At the WC level, antifluorite K2Se (Fm-3m) shows a volume of 36.8 Å³ per atom. In the lab, it shows a volume of 37.69 Å³/atom (diffraction). At the PBE level, Sn3GeSi2N8 (Pm) (+1.5% uniaxial strain along [010], other dimensions held) shows an electron effective mass of 0.22 electron masses. At the optB88-vdW level, Bi2Pd (I4/mmm) (-3.6% uniaxial strain along [110]) shows a volume of 25.2 Å³ per atom. In the lab, unstrained Bi2Pd (I4/mmm) shows a volume of 24.46 Å³/atom (diffraction). According to GLLB-SC, Ba2ZrTiO6 (barium zirconium titanium oxide) (Pmm2) (remark: doubtful) has a hole mass (harmonic mean over directions) of 1.512 m_e. At the PBEsol level, La2ScRuO6 (lanthanum scandium ruthenium oxide) (P4/mmm) (at 1.5 GPa) shows a volume of 12.4 Å³ per atom. At the WC level, Rb2TaNbO6 (rubidium tantalum niobium oxide) (Fm-3m) (on the lattice of K2TaNbO6) shows an electron effective mass of 0.38 electron masses. According to revPBE+SOC, rock-salt LiCl has a theoretical band gap of 6.71 eV. Measurements on it find a band gap of 9.4 eV (rock salt, mostly low-temperature values). According to PET-OMat-S (machine-learned potential), Ag8Cu7Al intermetallic (P3m1) (-1.5% uniaxial strain along [11-20]) has an energy relative to the unstrained cell of 1.003 meV/atom and a uniaxial stress, positive in tension of -1.460 GPa. According to PBE, AuAgGa2 intermetallic (Fm-3m) has a density of 10.17 g/cm³, a mean distance to the nearest neighbour of 2.867 Å, a lattice constant a of 6.621 Å and a mean distance from the Ag site to its 8 nearest neighbours of 2.867 Å. According to LDA, InGaPAs (P-4m2) (+0.75% biaxial strain in the (001) plane) has a hole mass (harmonic mean over directions) of 0.064 m_e, an energy relative to the unstrained cell of 0.858 meV/atom and a mean in-plane stress, positive in tension of 0.776 GPa. According to PBE+U, Ca2CrSbO5 (Ima2) has a largest spin moment on one atom of 2.860 μB. According to PET-OMat-S (machine-learned potential), Ge5SSeTe3 (Cm) (+2% uniaxial strain along [010]) has a volume of 26.3 Å³ per atom. At the PBE level, W2CrO9 (P4/mmm) (on the lattice of W2MoO9) shows a density of states within about 0.4 eV of the Fermi level of 0.387 states/eV per atom and a largest spin moment on one atom of 0.000 μB. At the MACE-MPA-0+D3(BJ) (machine-learned potential) level, Ba2SrTi3O9 (Cmmm) (-3.6% uniaxial strain along [010]) shows an energy relative to the unstrained cell of 15.44 meV/atom and a uniaxial stress, positive in tension of -11.07 GPa. According to PBEsol, Ru4GeSi3 (R3) (-1.2% uniaxial strain along [0001]) has a theoretical band gap of 0.18 eV. At the PBE level, ZrGeSi2N4O2 (P1) (remark: doubtful) shows an electron effective mass of 0.99 electron masses. At the rSCAN level, Ga3Al2N2Sb3 (R3m) (remark: doubtful: it includes the strain energy of another functional's geometry) shows a formation energy of -0.06 eV per atom. At the MACE-MPA-0 (machine-learned potential) level, Fe7Mn (P-6m2) shows a shear modulus (Hill average) of 93.28 GPa, a Young's modulus (Hill average) of 244.9 GPa, an elastic constant C11 of 373.1 GPa, an elastic constant C12 of 187.6 GPa, an elastic constant C13 of 109.2 GPa and an elastic constant C33 of 407.7 GPa. At the r2SCAN+D3(BJ) level, In3Ga2P5 (indium gallium phosphide) (R3m) (-4.5% biaxial strain in the (0001) plane) shows a hole mass (harmonic mean over directions) of 0.240 m_e. According to PBEsol, Nb3CS2 (P-3m1) (at 3 GPa) has a density of states within about 0.4 eV of the Fermi level of 0.696 states/eV per atom. At the PBEsol level, Al6MoO12 (R-3) (remark: doubtful) shows a hole mass (harmonic mean over directions) of 0.991 m_e. According to r2SCAN, NaCl-type LaAs (remark: without LO-TO splitting) has a highest zone-center phonon of 121 cm⁻¹. According to r2SCAN, Li2CoCl4 (lithium cobalt chloride) (Cmmm) (remark: without LO-TO splitting) has a highest zone-center phonon of 375 cm⁻¹. According to r2SCAN, NiCuAl3 (I4mm) (remark: doubtful: it includes the strain energy of another functional's geometry) has a formation energy of -0.32 eV per atom. At the WC level, Sc2AlGaN4 (scandium aluminum gallium nitride) (Pmmm) shows an electron effective mass of 0.27 electron masses. At the PBEsol level, TaW2Mo3 intermetallic (Pm) (+0.75% uniaxial strain along [100]) shows a longest distance from Mo to its first shell of neighbours of 3.222 Å and a mean transverse strain of -0.237 %. According to LDA, Ge2BiGaSe5 (P3m1) (remark: without LO-TO splitting) has a highest zone-center phonon of 212 cm⁻¹. At the SevenNet-l3i5 (machine-learned potential) level, HfSi7C8 (P3m1) (remark: without LO-TO splitting) shows a highest zone-center phonon of 885 cm⁻¹. At the PBE level, Ga2AlN2As (P3m1) shows a volume of 14.9 Å³ per atom. At the BLYP level, Co3Pt2Cu3 intermetallic (P-4m2) (+1.5% uniaxial strain along [001]) shows a density of states within about 0.2 eV of the Fermi level of 1.058 states/eV per atom, a spin polarisation near the Fermi level of -65.29 % and a largest spin moment on one atom of 1.731 μB. According to r2SCAN, Al3PAs2 (Imm2) (+2% uniaxial strain along [010]) has an electron effective mass of 0.33 electron masses. At the HSE06 level, Sr2MnO4 (I4/mmm) (remark: not the ground state) shows a largest spin moment on one atom of 2.551 μB. In the lab, it shows an ordered moment of 2.42 μB (K2NiF4 type, for Mn, along c, neutron diffraction).